First-principles data

Formula; Space group; Theory; Result; measured
orthorhombic PdSr; Pnma; r²SCAN; volume 27 Å^3/atom; -
orthorhombic RbAsO2; Ibam; DD-r²SCANH with spin-orbit coupling; smallest vertical gap relative to the band gap Eg, both from DD-r2SCANH 0.00 eV; -
triclinic P2HCl2F3; P1; r²SCAN+D4; volume 21 Å^3/atom; -
CsTaO2Cl2; P-62m; r²SCAN+rVV10; formation enthalpy -2.6 eV/atom; -
trigonal AlBaSiH; P-3m1; r²SCAN; net magnetization 0.0 μB/atom; -
orthorhombic TlCe; Cmcm; r²SCAN; "calculated density 9.63 g/cm³; decomposition energy (negative if stable) 51 meV atom⁻¹; cohesive energy 3.41 eV/atom; D(EF) 0.73 per eV per atom"; -
rhombohedral ScNaP2Se6; R3; r²SCAN; volume 27 Å^3/atom; -
Ba2VO2(PO4); Cmcm; r²SCAN+U; formation enthalpy -2.9 eV/atom; -
WFe3Co2Al4; P4/nmm; r²SCAN; "largest atomic magnetic moment 0.51 μ_B; μ0M 0.00 T; modulus of the electron spin polarization P(EF) 0.0 %; energy of the lowest non-ferromagnetic order relative to the ferromagnetic state -14.3 meV per magnetic atom"; -
hexagonal BaCdCO3F2; P63/mmc; r²SCAN; "calculated density 5.43 g/cm³; cohesive energy 5.11 eV/atom"; -
CrB-type SrSi; Cmcm; r²SCAN; volume 28 Å^3/atom; volume = 27.64 Å³/atom (diffraction)
hexagonal NaSb3F10; P63; r²SCAN; net magnetization 0.0 μB/atom; -
hexagonal CaNa5SiP; P-6m2; r²SCAN; volume 25 Å^3/atom; -
YO(OH); Pmn21; r²SCAN+rVV10; volume 11 Å^3/atom; -
monoclinic Al3SbTe3; Cm; r²SCAN+rVV10; formation enthalpy -0.3 eV/atom; -
hexagonal NiGdSb; P63/mmc; PBE; "largest atomic magnetic moment 6.97 μ_B; μ0M 1.26 T; modulus of the electron spin polarization P(EF) 61 %; energy of the lowest non-ferromagnetic order relative to the ferromagnetic state 4 meV per magnetic atom"; -